Simulation summary

N$_{5}$O$_{2}$Ta$_{2}$Y$_{3}$ (I4/mmm), under 15 GPa pressure by PET-OMAD-S (machine-learned potential) -> mean atomic volume 12.3 Å³ per atom
Cd$_{2}$HgTe$_{5}$Zn$_{2}$ (I$\bar{4}$m2) by AM05 -> mean atomic volume 32.9 Å³ per atom
Ir2Sn2SeS (Pc) by r2SCAN -> mean atomic volume 19.6 Å³ per atom
Ti4Mo3 (C2/m), -3% biaxial strain in the (100) plane by PBEsol -> mean atomic volume 15.2 Å³ per atom
Co$_{4}$Fe$_{2}$GeSi$_{3}$ (Pmm2) by PET-OMat-S (machine-learned potential) -> mean atomic volume 12.1 Å³ per atom
Pb$_{4}$SeTe$_{4}$Zn (R3m) by PBEsol -> mean atomic volume 30.3 Å³ per atom
dinickel orthosilicate spinel, uniaxial strain ∥ [111]: -1.5% by PBEsol -> mean atomic volume 9.2 Å³ per atom; vs observed: unstrained Ni2SiO4 (Fd-3m): volume 9.30 Å³/atom (296 K, diffraction)
trirutile-type Bi$_{2}$MgO$_{6}$ by r2SCAN+rVV10 -> mean atomic volume 12.6 Å³ per atom